Computed values

Ba2BiTaO6 (space group Pmm2), -3% uniaxial strain along [010] by DFT-PBEsol → calculated smallest direct gap 2.358 eV [observed: Ba2BiTaO6 (R-3): band gap 3.2 eV (film, 40 nm, optical absorption)]
orthorhombic Ca2LaInS4 (space group No. 74), Imma order with 46% unlike pairs by DFT-PBEsol → energy per atom referenced to the P2/m atomic arrangement 0.649 meV per atom
Eu2CN2Cl2 (space group C2/m) by DFT-PBEsol (remark: doubtful) → directionally averaged hole effective mass (harmonic mean) 4.931 mₑ
rhombohedral Co2Cu4Al (space group No. 160) by EAM (force field) → C44 29.28 GPa, VRH Poisson's ratio 0.343, longitudinal sound speed in the polycrystalline material 4.466 km/s, transverse elastic wave velocity in the polycrystal 2.182 km/s, Debye temperature (elastic) 316.8 K
hexagonal Zn9Te2SeC9 (space group No. 189) by DFT (r2SCAN) → volumetric mass density 5.921 g/cm3, mean NN distance 1.932 Å, a 6.218 Å, c 8.632 Å, average distance from the Zn site to its first coordination shell 2.467 Å
C4F6 (space group R-3m), at 6 GPa by HSE06+D3 → mean atomic volume 11 Å³ per atom
BeHg3S4 (space group P-43m) by hybrid DFT (HSE06) → calculated smallest direct gap 1.529 eV, directionally averaged hole effective mass (harmonic mean) 0.861 mₑ
orthorhombic CIN (space group No. 59) by DFT (LDA) → electron band mass 1.19 mₑ
rhombohedral Ta7Cu6 (space group No. 166) by DFT-PBEsol → mean atomic volume 15 Å³ per atom
Cr2GaC MAX phase, -3% biaxial strain in the (0001) plane by revTPSS → average DOS within approximately ±0.2 eV of the Fermi level 0.711 states/eV per atom, energy relative to the unstrained structure 23.31 meV per atom, direction-averaged in-plane stress σip (positive for tension) -12.05 GPa
trigonal WV2S4Se2 (space group No. 156) by HSE06+D3(BJ) → calculated band gap 0.0 eV
monoclinic Pd2AlSn (space group No. 14), -1.6% uniaxial strain along [001] by hybrid DFT (HSE06) → average DOS within approximately ±0.4 eV of the Fermi level 0.220 states/eV per atom, energy relative to the unstrained structure 1.609 meV per atom, uniaxial normal stress (compression negative) -1.825 GPa
monoclinic C20H8S2 (space group No. 14), at 1.5 GPa by r2SCAN+D3(BJ) → volumetric mass density 1.790 g/cm3, mean NN distance 1.249 Å, shortest H–X distance (X in the first shell) 1.080 Å, maximum distance from H to its first-shell neighbors 1.084 Å, volume change -7.914 %
R-Nb2O5 (space group C2/m), +1% biaxial strain in the (010) plane by hybrid DFT (HSE06) → a 12.96 Å, b-axis lattice constant 3.785 Å, c 4.006 Å, volumetric mass density 4.492 g/cm3, mean NN distance 1.842 Å, shortest O–X distance (X in the first shell) 1.757 Å [observed: unstrained Nb2O5 (phase not stated): density 4.6 g/cm³ (given as specific gravity)]
CrB-type NbB, -1% uniaxial strain along [100] by DFT (r2SCAN) → maximum distance from Nb to its first-shell neighbors 2.597 Å, avg. transverse strain εT 0.231 %
tetragonal Sc4Pt3Zn (space group No. 123) by MACE-MPA-0 (machine-learned potential) → lowest optical-branch frequency at the BZ center (negative for an imaginary mode) 52.61 1/cm